Simulation summary

Within rev-vdW-DF2, TaMoReSe6 (Cm) is found to have a volume of 20.8 Å³/atom. Ca2MgRh2 (Immm) was studied in DFT-r2SCAN, where its volume equals 21.3 Å³/atom. CuSiPS (R3m) was studied in DFT-PBEsol, where its volume equals 17.5 Å³/atom. Within DFT-r2SCAN, Mg4Hg3Se3Te4 (R3m) is found to have a volume of 31.3 Å³/atom. Within OFR2, Sc4FeAl3 (P4/mmm) (+1.6% biaxial strain in the (001) plane) is found to have a volume of 18.0 Å³/atom. Within DFT-r2SCAN, Ti2CoCuAl4 (R-3m) (-0.5% biaxial strain in the (11-20) plane) is found to have a volume of 14.0 Å³/atom. AgAu3Bi4O8 (R-3m) was studied in DFT-PBEsol, where its volume equals 18.2 Å³/atom. Within DFT-PBEsol, MgGaF5 (P-1) is found to have a volume of 12.5 Å³/atom. Within PET-OMat-S (machine-learned potential), IrCu2Ni (I4/mmm) (-0.8% biaxial strain in the (100) plane) is found to have a volume of 12.3 Å³/atom. PbO2 (I41/amd) was studied in optPBE-vdW, where its volume equals 16.9 Å³/atom. In the lab, PbO2 (P42/mnm) shows a volume of 13.88 Å³/atom (diffraction). Within DFT-r2SCAN, KZnCdBO3Cl2 (R3) (at 0.5 GPa) is found to have a volume of 22.1 Å³/atom. Within vdW-DF-C09, Ir3Pd2Cu (P-3m1) (at 3 GPa) is found to have a volume of 13.7 Å³/atom. Within r2SCAN+rVV10, ordered CdS0.5Te0.5 (Amm2) is found to have a volume of 26.0 Å³/atom. Pu2Rh2In (P4/mbm) (+2.4% uniaxial strain along [100]) was studied in PET-OMat-S (machine-learned potential), where its volume equals 21.2 Å³/atom. ScCoCuSn (F-43m) was studied in LAK, where its volume equals 16.0 Å³/atom. Within DFT-PBEsol, Cd3Zn2Se2Te3 (Imm2) is found to have a volume of 29.1 Å³/atom. Within MS-PBEl, HfSc2Cu (P4/mmm) is found to have a volume of 20.2 Å³/atom. MgAu8 (I4/mmm) was studied in EAM (force field), where its volume equals 17.3 Å³/atom. Au3BiS4 (C2/m) was studied in DFT-r2SCAN, where its volume equals 21.7 Å³/atom. ZnHfN2 (P3m1) was studied in DFT-PBEsol, where its volume equals 11.8 Å³/atom. HfTiNi2Si2 (R3m) (-1% biaxial strain in the (0001) plane) was studied in DFT-r2SCAN, where its volume equals 14.8 Å³/atom. Within DFT-HSE06, Rb2HgSe2 (C2/m) is found to have a volume of 40.7 Å³/atom. Within MACE-MPA-0 (machine-learned potential), Pt2Pd2Ni5 (C2/m) is found to have a volume of 13.1 Å³/atom. Within DFT-PBEsol, Ag2ZnSiSe2Te2 (C2) (-1% uniaxial strain along [100]) is found to have a volume of 26.0 Å³/atom.